First-principles data

With PBEsol, we obtain for Sc$_{5}$Al$_{2}$N$_{7}$ [C2/m] an enthalpy of formation of -1.80 eV atom⁻¹.

With PBEsol, we obtain for Ba3ZrTi2O9 [Amm2] (+1% biaxial strain in the (001) plane) a volume of 13.4 Å³/atom.

With revPBE, we obtain for CoCu$_{2}$ [P$\bar{3}$m1] a density of electronic states g(E) within roughly 0.2 eV on either side of the Fermi level of 0.736 states/eV per atom, an avg. Fermi velocity v$_{F}$ of 4.044 10⁵ m/s, a spin polarization P close to the Fermi level of -56.29 % and a largest on-site spin moment of 1.540 Bohr magnetons.

With PET-OMAD-S (machine-learned potential), we obtain for ordered Nb$_{0.8}$Ta$_{0.2}$N [P$\bar{6}$m2] (-2% uniaxial strain along [0001]) a strain energy E$_{s}$ of 7.967 meV per atom and a uniaxial stress σ (positive in tension) of -12.34 GPa.

With r2SCAN, we obtain for Ta$_{3}$Co$_{2}$NiSi$_{3}$ [P3m1] (remark: doubtful: it includes the strain energy of another functional's geometry) an enthalpy of formation of -0.31 eV atom⁻¹.

With PBEsol, we obtain for ordered Al$_{0.75}$Sc$_{0.25}$N [P$\bar{4}$3m] (-0.8% uniaxial strain along [110]) a calculated minimum direct band gap of 3.539 eV.

With PBE, we obtain for Cs$_{2}$PbSnBr$_{6}$ [P4/mmm] (+2.4% biaxial strain in the (110) plane, other dimensions held) a calculated energy band gap of 1.27 eV.

With PBEsol, we obtain for ordered ZnS$_{0.5}$Se$_{0.5}$ [P3m1] a volume of 20.8 Å³/atom.

With PBE+D3(BJ), we obtain for InGaO$_{3}$ [R3c] (+4.5% uniaxial strain along [0001]) (remark: doubtful) a m$_{h}$* (harmonic average over directions) of 1.435 m_e.

Calculations on PtNi$_{3}$GeSi$_{3}$ [Pm] (-1.5% uniaxial strain along [001]) with SevenNet-l3i5 (machine-learned potential) yield a volume of 13.2 Å³/atom.

With PBE, we obtain for wurtzite InN [P6$_{3}$mc] (remark: doubtful) a c$_{44}$ of 45.64 GPa, a Hill-averaged Poisson ratio of 0.314, a calculated Vickers hardness (empirical relation) of 7.793 GPa, a speed of sound (longitudinal, polycrystalline) of 5.351 km s⁻¹, an aggregate shear-wave velocity V$_{S}$ of 2.784 km s⁻¹ and a Debye temperature (elastic) of 367.6 K. When it is measured, the Vickers hardness is 11.2 GPa and the Debye temperature is 660 K (calorimetric, fit over narrow temperature range, heat capacity Debye fit). When InN (P63mc) is measured, the C44 is 55 GPa (film, grazing-incidence inelastic x-ray scattering).

With r2SCAN+rVV10, we obtain for Ta₂WCN₂ [Amm2] (uniaxial strain ε = +3% along [010]) a volume of 11.5 Å³/atom.

With PBE, we obtain for Sr$_{2}$NiCoO$_{6}$ [P4/mmm] (-1.2% biaxial strain in the (100) plane) a density of electronic states g(E) within roughly 0.2 eV on either side of the Fermi level of 0.843 states/eV per atom, a spin polarization P close to the Fermi level of -77.85 %, a largest on-site spin moment of 1.957 Bohr magnetons, a strain energy E$_{s}$ of 2.814 meV per atom and an average in-plane stress (σ$_{xx}$ + σ$_{yy}$)/2 (tensile > 0) of -3.340 GPa.

Calculations on CaMg$_{3}$H$_{8}$ [Immm] (at 6 GPa) with PBEsol yield a volume of 10.1 Å³/atom.

Calculations on pseudobrookite MgTi$_{2}$O$_{5}$ (+2% biaxial strain in the (100) plane, other dimensions held) with r2SCAN yield a strain energy E$_{s}$ of 9.620 meV per atom and an average in-plane stress (σ$_{xx}$ + σ$_{yy}$)/2 (tensile > 0) of 6.956 GPa.

Calculations on wurtzite GaP [P63mc] (+3% biaxial strain in the (0001) plane) with PBE+D2 yield a volume of 20.8 Å³/atom. When unstrained GaP (F-43m) is measured, the volume is 20.24 Å³/atom (diffraction).